## Hf₂ZrVS₈ (space group P3̄m1, No. 164)
vdW-DF-cx results
magnetic moment: 0.1 Bohr magnetons per atom

## WReS4 (space group P-6m2)
rev-vdW-DF2 results
magnetic moment: 0.1 Bohr magnetons per atom

## TiAuCu₂ (space group P4/mmm, No. 123), (001) plane strained biaxially by -1%
PBEsol results
magnetic moment: 0.1 Bohr magnetons per atom

## CoNiCu₂ (space group P4mm, No. 99)
SCAN results
magnetic moment: 0.6 Bohr magnetons per atom

## PdNi₃ (space group Fm3̄m, No. 225)
PBEsol results
remark: doubtful
magnetic moment: 0.5 Bohr magnetons per atom
observed: Ni0.75Pd0.25 (alloy, Fm-3m): saturation moment per atom = 0.59 μB

## Mo4AlSe8 (space group F-43m), started as F-43m
PBEsol results
magnetic moment: 0.1 Bohr magnetons per atom

## Mn5Ge3 (space group P63/mcm)
PBE results
magnetic moment: 1.7 Bohr magnetons per atom
observed: saturation moment per atom = 1.56 μB (hexagonal Mn5Si3 (D8_8) type, earlier measurement)

## MnFeCo3Ni3 (space group P4mm)
PBE results
magnetic moment: 1.4 Bohr magnetons per atom